* BN (space group P-6m2): rev-vdW-DF2 bulk modulus 140 GPa; vs lab value: BN (F-43m): bulk modulus = 377 GPa (synchrotron powder diffraction in a diamond anvil cell to 66 GPa)
* InAlS3 (space group R-3): PET-OMAD-S (machine-learned potential) bulk modulus 88 GPa
* GeSiO3 (space group Pm-3m): MACE-MPA-0 (machine-learned potential) bulk modulus 246 GPa
* CdSiN2 (space group R3m): LDA bulk modulus 160 GPa
* GaAlNP (space group P3m1): SevenNet-l3i5 (machine-learned potential) bulk modulus 96 GPa
* Cd6SSe3Te2 (space group P3m1): GGA-PBEsol bulk modulus 67 GPa
* PtSTe (space group F-43m): CHGNet 0.3.0 (machine-learned potential) bulk modulus 32 GPa
* Ta2Cr2TiC5 (space group I4/mmm): SevenNet-l3i5 (machine-learned potential) bulk modulus 265 GPa